{"compound": "HgSnS2", "space_group": "R3m", "method": "rev-vdW-DF2", "mass density [g/cm³]": 5.690, "nearest-neighbor distance averaged over all atoms [Å]": 2.574, "cell length a [Å]": 4.081, "unit-cell edge length c [Å]": 23.27, "average Hg-site bond length (3 nearest neighbors) [Å]": 2.488}
{"compound": "Li4AgCuAs2", "space_group": "R3m", "method": "DFT (PBE)", "mass density [g/cm³]": 4.936, "nearest-neighbor distance averaged over all atoms [Å]": 2.617, "cell length a [Å]": 4.360, "unit-cell edge length c [Å]": 21.40, "average As-site bond length (14 nearest neighbors) [Å]": 2.850}
{"compound": "zincblende SiGe", "method": "DFT (PBEsol)", "mass density [g/cm³]": 3.937, "nearest-neighbor distance averaged over all atoms [Å]": 2.398, "cell length a [Å]": 5.539, "min. NN distance for Si [Å]": 2.398}
{"compound": "LiInS2", "space_group": "P3m1", "method": "DFT (PBE)", "mass density [g/cm³]": 3.191, "nearest-neighbor distance averaged over all atoms [Å]": 2.435, "cell length a [Å]": 4.122, "average distance from the In site to its first coordination shell [Å]": 2.523, "experimental value": "LiInS2 (orthorhombic, Pna21): density 3.54 g/cm³"}
{"compound": "InBAl2P4", "space_group": "Pm", "method": "DFT-LDA", "mass density [g/cm³]": 3.373, "nearest-neighbor distance averaged over all atoms [Å]": 2.188, "cell length a [Å]": 5.393, "b [Å]": 3.697, "unit-cell edge length c [Å]": 7.493, "β (conventional cell) [deg]": 90.09}
{"compound": "IrCo3Si4", "space_group": "Pm", "method": "DFT (PBE)", "mass density [g/cm³]": 8.096, "nearest-neighbor distance averaged over all atoms [Å]": 2.304, "cell length a [Å]": 5.391, "b [Å]": 2.992, "unit-cell edge length c [Å]": 6.121, "β (conventional cell) [deg]": 90.55}
{"compound": "Cr3MnSe4", "space_group": "P2/m", "method": "DFT (PBEsol)", "remark": "not the ground state; doubtful", "mass density [g/cm³]": 6.316, "cell length a [Å]": 5.830}
{"compound": "Hg3Zn5O8", "space_group": "Pm", "method": "DFT (PBE)", "mass density [g/cm³]": 7.681, "nearest-neighbor distance averaged over all atoms [Å]": 2.043, "cell length a [Å]": 8.235, "b [Å]": 3.360, "unit-cell edge length c [Å]": 8.311, "β (conventional cell) [deg]": 96.58}
{"compound": "Cu3Au-type Pt3Mn", "method": "DFT (PBE)", "mass density [g/cm³]": 17.58, "nearest-neighbor distance averaged over all atoms [Å]": 2.776, "cell length a [Å]": 3.925, "average Pt-site bond length (12 nearest neighbors) [Å]": 2.776, "experimental value": "a = 3.89 Å"}
{"compound": "Pt2IrNiSi4", "space_group": "Pm", "method": "DFT (PBEsol)", "mass density [g/cm³]": 11.23, "nearest-neighbor distance averaged over all atoms [Å]": 2.367, "cell length a [Å]": 5.393, "b [Å]": 3.501, "unit-cell edge length c [Å]": 5.903, "β (conventional cell) [deg]": 90.46}
{"compound": "Mg4Zn3O7", "space_group": "C2/m", "system": "ordered C2/m structure with 52% unlike-atom pairs", "method": "DFT (PBEsol)", "mass density [g/cm³]": 5.051, "nearest-neighbor distance averaged over all atoms [Å]": 2.108, "cell length a [Å]": 13.05, "b [Å]": 3.000, "unit-cell edge length c [Å]": 7.337, "β (conventional cell) [deg]": 111.9}
{"compound": "Al2TaNbO8", "space_group": "I-4", "method": "DFT (PBE)", "mass density [g/cm³]": 6.404, "nearest-neighbor distance averaged over all atoms [Å]": 1.833, "cell length a [Å]": 4.796, "unit-cell edge length c [Å]": 10.28, "average Al-site bond length (8 nearest neighbors) [Å]": 2.230}
{"compound": "KLaSn2O6", "space_group": "P4/mmm", "method": "DFT (PBEsol)", "mass density [g/cm³]": 6.378, "nearest-neighbor distance averaged over all atoms [Å]": 2.180, "cell length a [Å]": 4.040, "unit-cell edge length c [Å]": 8.157, "average Sn-site bond length (6 nearest neighbors) [Å]": 2.042}
{"compound": "WMo2N3", "space_group": "P-6m2", "method": "DFT (PBEsol)", "mass density [g/cm³]": 11.73, "nearest-neighbor distance averaged over all atoms [Å]": 2.158, "cell length a [Å]": 2.829, "unit-cell edge length c [Å]": 17.06}
{"compound": "GaAlBAs3", "space_group": "Cm", "method": "rev-vdW-DF2", "mass density [g/cm³]": 4.465, "nearest-neighbor distance averaged over all atoms [Å]": 2.219, "cell length a [Å]": 19.23, "b [Å]": 3.797, "unit-cell edge length c [Å]": 7.297, "β (conventional cell) [deg]": 111.9}
{"compound": "FeCo4Ni3", "space_group": "P-4m2", "method": "DFT (PBEsol)", "mass density [g/cm³]": 9.255, "nearest-neighbor distance averaged over all atoms [Å]": 2.435, "cell length a [Å]": 3.497, "unit-cell edge length c [Å]": 6.861, "average Fe-site bond length (12 nearest neighbors) [Å]": 2.467}